First-principles data

Compound, Space group, Case, measured, Theory, Result
W3MoS3Se5, P3m1, (0001) in-plane biaxial strain of -2%, -, r²SCAN+D3(BJ), lattice parameter along the a axis 3.182 angstrom; cell length c 25.85 angstrom; ρ_calc 8.341 g/cm3; ⟨dNN⟩ 2.454 angstrom; shortest bond length from Se to its first coordination sphere 2.502 angstrom; distance from selenium to the furthest atom in its first coordination sphere 2.514 angstrom
indium orthovanadate, Cmcm, +1.6% uniaxial deformation along [100], "InVO4 (Cmcm): a = 5.733, b = 8.501, c = 6.559 Å (powder XRD, on the paper's own axes); unstrained InVO4 (phase not stated): density 4.61 g/cm³ (crystalline phase)", r²SCAN, lattice parameter along the a axis 5.837 angstrom; unit-cell edge length b 8.453 angstrom; cell length c 6.606 angstrom; ρ_calc 4.682 g/cm3; ⟨dNN⟩ 1.778 angstrom; shortest bond length from V to its first coordination sphere 1.658 angstrom
CoSi2, I4/mcm, at 6 GPa, "CoSi2 (CaF2 type, Fm-3m) at ambient pressure: density 4.92 g/cm³", r²SCAN, lattice parameter along the a axis 5.385 angstrom; cell length c 4.754 angstrom; ρ_calc 5.547 g/cm3; ⟨dNN⟩ 2.350 angstrom; shortest bond length from Si to its first coordination sphere 2.350 angstrom; distance from silicon to the furthest atom in its first coordination sphere 2.413 angstrom
Ba4Pt, Pm-3m, -, -, r²SCAN, lattice parameter along the a axis 6.376 angstrom; ρ_calc 4.770 g/cm3; ⟨dNN⟩ 3.452 angstrom
Ni3In2Te2, R-3m, -, -, r²SCAN, lattice parameter along the a axis 5.470 angstrom; cell length c 15.56 angstrom; ρ_calc 8.163 g/cm3; ⟨dNN⟩ 2.567 angstrom
Cd3ZnSe3Te, Cm, -1.5% uniaxial deformation along [100], -, HSE, lattice parameter along the a axis 15.83 angstrom; unit-cell edge length b 4.345 angstrom; cell length c 7.528 angstrom; ρ_calc 5.526 g/cm3; ⟨dNN⟩ 2.593 angstrom; shortest bond length from Te to its first coordination sphere 2.651 angstrom
Ag2B2SSe3, C2, -, -, r²SCAN, lattice parameter along the a axis 10.32 angstrom; unit-cell edge length b 5.817 angstrom; cell length c 5.631 angstrom; ρ_calc 5.750 g/cm3; ⟨dNN⟩ 2.152 angstrom; β (conventional cell) 120.1 °
mercuric telluride, P3221, -, "HgTe (cubic, F-43m): density 8120 kg/m³, or 8.12 g/cm³", r²SCAN, lattice parameter along the a axis 4.675 angstrom; cell length c 10.39 angstrom; ρ_calc 8.316 g/cm3; ⟨dNN⟩ 2.716 angstrom
HfCuSi2, P4/nmm, (001) in-plane biaxial strain of -2.4%, "unstrained HfCuSi2 (AsCuSiZr type, P4/nmm): a = 3.732, c = 8.99 Å (X-ray diffraction)", r²SCAN, lattice parameter along the a axis 3.575 angstrom; cell length c 9.201 angstrom; ρ_calc 8.422 g/cm3; ⟨dNN⟩ 2.492 angstrom; shortest bond length from Hf to its first coordination sphere 2.685 angstrom; distance from hafnium to the furthest atom in its first coordination sphere 3.049 angstrom
MgCd3S4, P3m1, -, -, r²SCAN, lattice parameter along the a axis 4.129 angstrom; cell length c 13.40 angstrom; ρ_calc 4.112 g/cm3; ⟨dNN⟩ 2.509 angstrom; shortest bond length from Mg to its first coordination sphere 2.453 angstrom; distance from magnesium to the furthest atom in its first coordination sphere 2.486 angstrom
Mg2SnGeN4, Pmn21, -, -, r²SCAN, lattice parameter along the a axis 6.532 angstrom; unit-cell edge length b 5.856 angstrom; cell length c 5.329 angstrom; ρ_calc 4.822 g/cm3; ⟨dNN⟩ 1.939 angstrom
CsGaF4, P4/mmm, -, -, r²SCAN, lattice parameter along the a axis 3.879 angstrom; cell length c 6.453 angstrom; ρ_calc 4.764 g/cm3; ⟨dNN⟩ 2.073 angstrom; average bond length from Ga to its 6 closest atoms 1.902 angstrom
chalcopyrite silver gallium ditelluride, -, (110) in-plane biaxial strain of -3%, "unstrained AgGaTe2 (chalcopyrite, I-42d): a = 6.301, c = 11.96 Å (298 K), density 6.05 g/cm³ (X-ray)", HSE, lattice parameter along the a axis 6.373 angstrom; cell length c 11.78 angstrom; ρ_calc 6.018 g/cm3; ⟨dNN⟩ 2.644 angstrom; shortest bond length from Te to its first coordination sphere 2.606 angstrom; distance from tellurium to the furthest atom in its first coordination sphere 2.789 angstrom
Mg6ZnO7, R-3m, pressure: 8 GPa, -, r²SCAN, lattice parameter along the a axis 2.934 angstrom; cell length c 50.28 angstrom; ρ_calc 4.296 g/cm3; ⟨dNN⟩ 2.070 angstrom; shortest bond length from O to its first coordination sphere 2.057 angstrom; distance from oxygen to the furthest atom in its first coordination sphere 2.107 angstrom
GaB4P4Sb, Imm2, -, -, r²SCAN, lattice parameter along the a axis 3.412 angstrom; unit-cell edge length b 3.415 angstrom; cell length c 24.74 angstrom; ρ_calc 4.132 g/cm3; ⟨dNN⟩ 2.064 angstrom
GaGe2Sb, I-42d, -, -, r²SCAN, lattice parameter along the a axis 5.918 angstrom; cell length c 11.89 angstrom; ρ_calc 5.371 g/cm3; ⟨dNN⟩ 2.520 angstrom